| crystal | symmetry | case | theory | remark | result | experiment |
|---|---|---|---|---|---|---|
| Ti<sub>3</sub>SiB | Cmcm | at a pressure of 6 GPa | HSEsol | - | volume per atom 13.2 Å³/atom | - |
| NbVPt2 | P4/mmm | - | PET-OMat-S (machine-learned potential) | - | E<sub>f</sub> -0.58 eV atom⁻¹ | - |
| Y4Ir3Au | P4/mmm | +3% uniaxial strain along [100], other dimensions held | TM | doubtful | electronic DOS in a window of about ±0.2 eV centered on the Fermi energy 0.487 states/eV per atom | - |
| CSe<sub>2</sub> | P4<sub>2</sub>/mnm | at a pressure of 3 GPa | DFT (LDA) | - | volume per atom 21.7 Å³/atom | - |
| NaAlSiSe<sub>4</sub> | I-4 | - | SevenNet-0 (machine-learned potential) | - | lowest zone-center optical phonon frequency (negative if imaginary) 56.05 cm^-1 | - |
| MgGa<sub>2</sub>SSe<sub>3</sub> | P1 | - | LDA+U | - | calculated E<sub>g</sub> (direct) 1.871 eV | - |
| Cu<sub>9</sub>ZnGa<sub>2</sub> | P4/mmm | - | DFT-PBEsol | - | unit-cell edge length a 3.638 Å; lattice constant c 10.91 Å; density ρ 8.927 g/cm^3; avg. NN distance r<sub>NN</sub> 2.567 Å | - |
| Ba<sub>2</sub>Mg<sub>4</sub>PbSn<sub>3</sub> | P-4m2 | - | PET-OMat-S (machine-learned potential) | - | E<sub>f</sub> -0.47 eV atom⁻¹ | - |
| C6H14As4O4Te2 | P-1 | - | r2SCAN0 | - | calculated energy band gap 2.20 eV | - |
| IrRhCoCu | P3m1 | spins tetrahedral | DFT (LDA) | - | magnetic moment 0.00 μ_B/atom | - |
| Na4CdAs2 | R-3m | - | GLLB-SC | - | electron effective mass 0.21 m_0 | - |
| epsilon-InSe | - | uniaxial [11-20] strain of +1.2% | GW (G0W0 from HSE06) | - | calculated energy band gap 1.47 eV | unstrained InSe (P-6m2): band gap = 1.31 eV (4 K, near-band-edge photoluminescence peak) |
| Au2HgGeS4 | I-42m | - | SCAN | - | volume per atom 22.4 Å³/atom | - |
| Sc<sub>4</sub>AsSe<sub>4</sub> | C2/m | - | MS1 | - | volume per atom 22.9 Å³/atom | - |
| hexagonal Al<sub>4</sub>SiC<sub>4</sub> | - | at a pressure of 4.5 GPa | PBEsol+D3(BJ) | - | m<sub>h</sub>* (harmonic average over directions) 1.096 m_0 | - |
| Pb<sub>2</sub>SnCdTe<sub>4</sub> | R3m | ordered R3m structure with 30% unlike-atom pairs | N12-SX | - | calculated energy band gap 0.50 eV | - |
| Ta<sub>2</sub>Nb<sub>2</sub>CN<sub>3</sub> | Cm | uniaxial [100] strain of -3% | LAK | - | electronic DOS in a window of about ±0.2 eV centered on the Fermi energy 0.304 states/eV per atom | - |
| C4H9N | P21/c | +2.25% shear strain between [100] and [010] | HSE06+D3 | - | strain energy 0.092 meV atom⁻¹; shear stress 0.140 GPa | - |
| Cr<sub>5</sub>NiTe<sub>8</sub> | P2/m | ε<sub>biax</sub> = -1.5% in the (001) plane, all other strains zero | MACE-MPA-0 (machine-learned potential) | - | strain energy 4.092 meV atom⁻¹; mean biaxial stress (tension positive) -1.868 GPa | - |
| BaCaBiBr | R-3m | - | DFT-HSE06 | - | calculated energy band gap 2.46 eV | - |
| Ba<sub>2</sub>AgSbO<sub>6</sub> | I4/m | - | DFT-HSE06 | - | volume per atom 14.5 Å³/atom | - |
| Ca<sub>3</sub>Hg<sub>2</sub>AsP<sub>3</sub> | Cm | - | DFT-PBEsol | - | E<sub>f</sub> -0.73 eV atom⁻¹ | - |
| Rh<sub>6</sub>CuNiGa<sub>8</sub> | I4/mmm | - | DFT-r2SCAN | doubtful: it includes the strain energy of another functional's geometry | E<sub>f</sub> -0.58 eV atom⁻¹ | - |
| MoSiC<sub>2</sub> | P-4m2 | at a pressure of 2.5 GPa | AM05 | - | volume per atom 11.5 Å³/atom | - |
| ZrFe2In | P4/mmm | - | DFT-PBEsol | - | local orbital moment on the most magnetic species 0.027 μB | - |
| Zr<sub>3</sub>Ta<sub>4</sub>C<sub>7</sub> | R3m | ε<sub>biax</sub> = -4.5% in the (0001) plane | DFT-r2SCAN | - | volume per atom 11.2 Å³/atom | - |
| WNbHf₄N₆ | Amm2, no. 38 | - | LAK | doubtful: it includes the strain energy of another functional's geometry | E<sub>f</sub> -1.40 eV atom⁻¹ | - |
| CaSbS<sub>3</sub> | R-3 | - | HSE06+D3(BJ) | - | calculated energy band gap 2.53 eV | - |
| Ti<sub>4</sub>InN<sub>2</sub>S | P-6m2 | ε<sub>biax</sub> = +2.4% in the (11-20) plane, all other strains zero | MVS | - | electronic DOS in a window of about ±0.2 eV centered on the Fermi energy 0.548 states/eV per atom | - |
| Y6MoO12 | R-3 | - | DFT-HSE06 | - | volume per atom 13.4 Å³/atom | - |
| Y<sub>8</sub>ON | C2 | ε<sub>biax</sub> = +3% in the (010) plane | DFT-r2SCAN | - | volume per atom 30.2 Å³/atom | - |
| C<sub>14</sub>H<sub>20</sub>CuF<sub>12</sub>N<sub>2</sub>O<sub>2</sub> | P2/c | - | r2SCAN+D3(BJ) | - | magnetic moment 0.02 μ_B/atom | - |